Crystal & Space group & System & lab value & Method & Remark & Result \\
\hline
tetragonal AgInSe$_{2}$ & - & - & formation enthalpy -241.8 kJ/mol & rev-vdW-DF2 & doubtful: it includes the strain energy of another functional's geometry & E$_{form}$ -0.36 eV/atom \\
S$_{3}$Sn$_{2}$Te & P3m1, No. 156 & S$_\text{Sn}^{0}$ (next to 6 S), 24-atom host supercell & - & PBE+D3(BJ) & - & mean outward relaxation of the nearest neighbours around the defect -0.028 Å; max. displacement of host atoms 0.296 Å \\
BaGa4Sn & P3m1 & (11-20) surface, 7.1 Å film & - & PET-OMat-S (machine-learned potential) & - & surface formation energy 0.35 J/m2 \\
SnSiO4 & Cmmm & (010) surface, 9.7 Å film & - & PBEsol & - & surface formation energy 1.33 J/m2 \\
FH$_{3}$Na$_{4}$(110) slab & P4/mmm, No. 123 & 11.8 Å thick layer & - & PBEsol & - & surface formation energy 0.24 J/m2 \\
AlGa & C2/m, No. 12 & V$_\text{Ga}^{0}$, 36-atom simulation cell, Al-rich chemical potentials & - & r2SCAN & doubtful: it includes the strain energy of another functional's geometry & defect formation enthalpy ΔH$_{f}$ 0.30 eV \\
AlAs & C2/m, No. 12 & - & AlAs (F-43m): volume 22.67 Å³/atom (diffraction) & LDA & - & cell volume per atom 23.1 Å^3/atom \\
Al$_{2}$N$_{3}$Y(110) slab & Cmc2$_{1}$, No. 36 & 15.0 Å thick layer & - & LDA & - & EA 1.87 eV \\
C15 Bi$_{2}$K & - & Cs$_\text{K}$, 1 of 8 replaced & - & LAK & doubtful: the k-mesh, or the interpolation on it, may be too coarse & near-Fermi-level density of states (DOS, window half-width ≈ 0.4 eV) 0.257 states/eV per atom \\
MoReS$_{4}$ & C2/m, No. 12 & sheet, 1-layer slab & - & PBE+D3(BJ) & - & cleavage energy 0.59 J/m2 \\
AlIn$_{3}$P$_{4}$ & Pmm2, No. 25 & V$_\text{Al}^{0}$, 32-atom host supercell & - & PBE & - & mean outward relaxation of the nearest neighbours around the defect -0.036 Å; max. displacement of host atoms 0.138 Å \\
wurtzite AlN & - & at a (0001) biaxial strain of +1% & unstrained AlN (wurtzite, P63mc): a = 3.112, c = 4.982 Å & PBEsol & - & length of lattice vector a 3.138 Å; unit-cell edge length c 4.960 Å \\
L12 CoPd$_{3}$(111) slab & - & 6.7 Å thick layer & - & LDA (VWN) & - & net magnetization 0.76 Bohr magnetons per atom \\
ZrHf2GeO8 & Pmm2 & - & - & MACE-MPA-0 (machine-learned potential) & - & cell volume per atom 19.9 Å^3/atom \\
Pb$_{4}$S$_{2}$SeTe(11$\bar{2}$0) slab & R3m, No. 160 & 11.0 Å thick layer & - & BLYP & - & EA 3.44 eV \\
O$_{2}$Si & P1, No. 1 & B$_\text{Si}$ (site 4 of 4), 1 of 8 replaced & - & PBE & - & length of lattice vector a 4.940 Å; unit cell dimension b 6.943 Å; unit-cell edge length c 6.979 Å; average bond length at the dopant site (4 nearest neighbors) 1.481 Å; volume change per atom -3.158 % \\
WCu5 & P6322 & (10-10) surface, 11.7 Å film & - & revPBE & - & work function Φ 3.85 eV \\
HfZrO4 & I41/a & (110) surface, 5.4 Å film & - & LDA & - & EA 2.70 eV \\
MgSiO3 & C2/m & (100) surface, 20.8 Å film & bulk MgSiO3 (enstatite, Pbca): band gap 8.8 eV (300 K, normal-incidence specular reflectance) & PBE & - & computed lowest direct band-gap energy E$_{dir}$ 3.236 eV \\
α′-Ag$_{3}$In(111) slab & - & 9.6 Å thick layer & - & PBEsol+SOC & doubtful: it includes the strain energy of another functional's geometry & surface formation energy 0.82 J/m2 \\
tavorite FeHLiO$_{5}$P & - & V$_\text{O}^{0}$ (site 5 of 5), 36-atom host supercell & - & r2SCAN & not the ground state; doubtful & computed maximum gap around the Fermi energy 0.435 eV \\
Al3NP2 & C222 & neutral P interstitial, 24-atom cell & - & AM05 & - & computed occupied-unoccupied gap 0.000 eV \\
Al$_{3}$In(110) slab & Pmmm, No. 47 & 4.8 Å thick layer & - & PBE & - & computed energy band gap 0.00 eV \\
monoclinic OTi(100) slab & - & 16.7 Å thick layer & - & PBEsol & - & computed energy band gap 0.00 eV \\
C$_{3}$Ge$_{2}$Sn & Cc, No. 9 & P$_\text{C}$ (site 2 of 3), 1 of 18 replaced & - & PBE & doubtful: it includes the strain energy of another functional's geometry & energy of substitution 1.03 eV \\
B2 CoGa(110) slab & Pm$\bar{3}$m, No. 221 & 12.2 Å thick layer & - & PBEsol & doubtful: it includes the strain energy of another functional's geometry & surface formation energy 1.78 J/m2 \\
C$_{6}$Si$_{5}$Sn & P3m1, No. 156 & V$_\text{Si}^{0}$ (site 5 of 5), 36-atom host supercell & - & PBE & doubtful: the moment doesn't fit the electron count, so bands are partly filled on this k-mesh & net μ$_{spin}$ per cell 1.124 Bohr magnetons; largest on-site spin moment 0.171 Bohr magnetons \\
CNbTa & P3m1, No. 156 & - & - & PBEsol & - & length of lattice vector a 3.101 Å; unit-cell edge length c 4.932 Å \\
B$_{2}$CoNi$_{3}$(110) slab & Fmm2, No. 42 & 7.3 Å thick layer & - & PET-OMat-S (machine-learned potential) & - & surface formation energy 2.36 J/m2 \\
AlCu$_{2}$Ni(11$\bar{2}$0) slab & P3m1, No. 156 & 5.3 Å thick layer & - & PBE & - & near-Fermi-level density of states (DOS, window half-width ≈ 0.2 eV) 0.601 states/eV per atom \\
Sn2Sb2Te5 & Cm & (010) surface, 6.2 Å film & - & HSEsol & - & ionization potential (IP) 4.59 eV \\
CaCl2 & Fm-3m & (110) surface, 4.7 Å film & - & PBEsol & - & EA 1.87 eV \\